When LaAg(CO₃)₂ (space group R3, #146) is calculated with r2SCAN meta-GGA, the volume is 12.3 Å³/atom. We ran HSE06 hybrid DFT on Ba₂LaSbO₆ (space group R-3, #148) and found that its calculated band gap is 5.94 eV. We ran r²SCAN+rVV10 on In(NH₃)₂F₃ (space group C2/m, #12) and found that its formation energy is -1.27 eV/atom. We ran DFT (PBE) on Cs₃In₄Bi₄ (space group I4/mmm, #139) and found that its lowest plasma frequency of any direction is 0.66 eV, its highest plasma frequency of any direction is 4.03 eV, its root-mean-square Fermi velocity is 7.95 10⁵ m/s, its resistivity times mean free path is 38.5 10⁻¹⁶ Ω m², its resistivity times mean free path, along the best axis is 26.3 10⁻¹⁶ Ω m² and its resistivity times mean free path, along the worst axis is 570.3 10⁻¹⁶ Ω m². We ran r²SCAN+rVV10 on Na₂PdP₂ (space group P4/mbm, #127) and found that its volume is 17.5 Å³/atom. We ran r2SCAN meta-GGA on CaAuSi (space group P63/mmc) and found that its calculated band gap is 0.00 eV. We ran PBEsol, at 300 K with vibrations on Zr₆CoSn₂ (space group P-62m, #189) and found that its volume at 300 K with vibrations by PBEsol is 20.90 Å³ per atom. When GdThIr₂H₄ (space group Amm2, #38) is calculated with r2SCAN meta-GGA, the formation energy is -0.73 eV/atom. We ran r²SCAN+rVV10 on K₄HgP₂ (space group R-3m, #166) and found that its calculated Kane energy of the transition across the least direct gap is 0.00 eV and its calculated height of the onset of absorption above the band gap is 0.63 eV. When LiMgSn (space group F-43m, #216) is calculated with r2SCAN meta-GGA, the volume is 24.9 Å³/atom. We ran HSE06 hybrid DFT on NaCuTe (space group Pnma, #62) and found that its calculated band gap is 1.60 eV. When Nb₆SnSb (210) (space group Pm-3, #200) is calculated with r2SCAN meta-GGA, the surface energy is 2.14 J/m2. When Mo₄PdP₅ (space group P6₃/mmc, #194) is calculated with DFT (PBEsol), the formation energy is -0.68 eV/atom. We ran r2SCAN meta-GGA on Mg3OsH8 (space group C2) and found that its formation energy is -0.32 eV/atom. When Mg₂RhSn (space group F-43m, #216) is calculated with DFT (PBEsol), the density is 6.48 g/cm³ and the states at Fermi level is 0.36 per eV per atom. We ran r2SCAN meta-GGA on Pd₃InSnS₂ (space group R-3m, #166) and found that its density is 7.68 g/cm³, its energy above competing phases is 104 meV/atom, its cohesive energy is 3.90 eV/atom and its states at Fermi level is 0.49 per eV per atom. We ran r2SCAN meta-GGA on Pt₈Si (space group I4/mmm, #139) and found that its magnetic moment is 0.00 μB/atom. When GaTeCl (space group Pnnm, #58) is calculated with r²SCAN, of the electrons alone, at long wavelengths, the birefringence is 0.517 and the refractive index is 2.364. When RbTeO₂F (space group Cm, #8) is calculated with at 0 K, r²SCAN, the largest clamped Pockels coefficient r is 9.86 pm/V, the clamped n³r in the best direction is 55.1 pm/V and the largest clamped n³r over the permittivity along the field is 7.40 pm/V. We ran r2SCAN meta-GGA on strontium tin oxide (space group Imma, #74) and found that its density-of-states mass of the electrons is 0.34 mₑ, its electron mass in the lightest direction is 0.30 mₑ, its electron mass in the heaviest direction is 0.37 mₑ, its electrons' distance to the next band at their edge is 3.85 eV, its density-of-states mass of the holes is 4.75 mₑ and its hole mass in the lightest direction is 1.31 mₑ. When InAlSiO₄ (space group P6₃, #173) is calculated with r²SCAN+rVV10, the magnetic moment is 0.00 μB/atom. When ZnBeSe₂ (space group I-42d, #122) is calculated with a calculation of effective masses (r²SCAN on HSE06's structure, without spin-orbit coupling), the mean hole mass in r2SCAN is 0.66 mₑ, the density-of-states mass of the electrons is 0.21 mₑ, the electron mass in the lightest direction is 0.21 mₑ, the electron mass in the heaviest direction is 0.25 mₑ, the electrons' distance to the next band at their edge is 0.09 eV and the density-of-states mass of the holes is 1.29 mₑ. When NaRhH3 (space group Pm-3m) is calculated with DFT (PBEsol), the formation energy is -0.31 eV/atom. When Nowotny–Juza lithium zinc nitride is calculated with r2SCAN meta-GGA, the formation energy is -0.38 eV/atom. Measurements on it find a formation enthalpy of -137 kJ/mol (powder, high-temperature oxide melt drop solution calorimetry).